DFT results

bromargyrite (AgBr) / PET-OMAD-S (machine-learned potential) / cell volume per atom 22.9 Å^3/atom; vs expt.: volume 24.07 Å³/atom (diffraction)
SnSi3O8 [P2/m, #10], -0.75% strain applied along the [001] axis / DFT-PBEsol / cell volume per atom 8.9 Å^3/atom
KLaSn2O6 [P4/mmm, #123], starting from the monoclinic Cm structure / MACE-MPA-0+D3(BJ) (machine-learned potential) / cell volume per atom 13.6 Å^3/atom
HfSiO4 [R-3m] / DFT-PBEsol / cell volume per atom 9.2 Å^3/atom; vs expt.: HfSiO4 (I41/amd): volume 10.73 Å³/atom (diffraction)
SrRuO3 [I4/mcm] / DFT-PBE (remark: doubtful) / cell volume per atom 12.5 Å^3/atom; vs expt.: SrRuO3 (Pnma): volume 12.08 Å³/atom (diffraction)
Ca2SnGeF8 [P4mm, #99], external pressure of 2 GPa / rVV10 / cell volume per atom 13.6 Å^3/atom
ZrPbS [P4/nmm, #129], -3% (001) biaxial strain / PET-OMAD-S (machine-learned potential) / cell volume per atom 20.5 Å^3/atom
TaWC2 [P4/mmm, #123] / DFT-PBE / cell volume per atom 10.8 Å^3/atom
NaFeF3 [Cmcm, #63], ferromagnetic (010) sheets with alternating magnetization / DFT-PBE / cell volume per atom 12.3 Å^3/atom; vs expt.: NaFeF3 (Cmcm): volume 11.95 Å³/atom (300 K, diffraction)
SnGe2Si3N8 [Pm] / MACE-MPA-0 (machine-learned potential) / cell volume per atom 12.2 Å^3/atom
Ti2NF2I [Pmmm] / SevenNet-0 (machine-learned potential) / cell volume per atom 15.8 Å^3/atom
ε-FeSi [P213, #198], -4.5% strain applied along the [111] axis / DFT-PBEsol / cell volume per atom 10.4 Å^3/atom
Cu [Fm-3m] / DFT-PBE / cell volume per atom 11.9 Å^3/atom; vs expt.: volume 11.81 Å³/atom (diffraction)
BiTe3 [R3m, #160] / DFT-PBEsol / cell volume per atom 31.5 Å^3/atom
SbInSeTe2 [R3m, #160] / DFT (LDA) / cell volume per atom 28.6 Å^3/atom
In3P2As [Imm2, #44] / r²SCAN+D3(BJ) / cell volume per atom 26.2 Å^3/atom
ScAlN2 [R-3m] / DFT (LDA) / cell volume per atom 9.5 Å^3/atom
WNbGe2Si2 [Amm2, #38] / PET-OMAD-S (machine-learned potential) / cell volume per atom 14.6 Å^3/atom
SnGe6Pb [Pm, #6], +2% (100) biaxial strain / MACE-MPA-0 (machine-learned potential) / cell volume per atom 27.6 Å^3/atom
Ni2GeO4 [Fd-3m], -1.6% biaxial strain in the (001) plane / DFT-PBEsol / cell volume per atom 9.7 Å^3/atom
TaMoSe4 [Cm] / PBE+D3(BJ) / cell volume per atom 20.2 Å^3/atom
stannite Cu2ZnGeSe4 [I-42m, #121] / DFT-PBE / cell volume per atom 23.0 Å^3/atom; vs expt.: volume 21.73 Å³/atom (diffraction)
IrCuAl2 [Cmme, #67], +2.4% (010) biaxial strain / PET-OMAD-S (machine-learned potential) / cell volume per atom 13.7 Å^3/atom
Nb6Co16Si7 [Fm-3m] / DFT-PBE / cell volume per atom 12.1 Å^3/atom